Computed values

Compound; Space group; Case; expt.; Theory; Remark; Result
ordered Sn0.5Ge0.5; I-4m2; -; -; PBEsol+SOC; -; electronic density of states near the Fermi level (within about 0.2 eV) 0.108 states/eV per atom
C40 tantalum disilicide; P6422; -; volume 14.47 Å³/atom (diffraction); r2SCAN meta-GGA; -; atomic volume 14.4 Å³/atom
Al3Ga3NAs5; Pmm2; -; -; DFT-LDA; -; atomic volume 20.3 Å³/atom
magnesium tin oxide MgSnO2; Amm2; -; -; PBE+D3(BJ); -; average electron effective mass 0.23 m₀
LaSi2; P6/mmm; on the lattice of LaGa2; -; DFT (PBE); without LO-TO splitting; highest optical phonon frequency at Γ 271 1/cm
PtCo3SiS2; R-3m; -; -; MACE-MPA-0 (machine-learned potential); -; atomic volume 13.6 Å³/atom
ordered Ta0.5Nb0.5N; Pmm2; at 5 GPa; -; DFT-LDA; -; atomic volume 10.4 Å³/atom
In2S2Te; I4/mmm; -; -; WC; doubtful: it includes the strain energy of another functional's geometry; heat of formation -0.10 eV atom⁻¹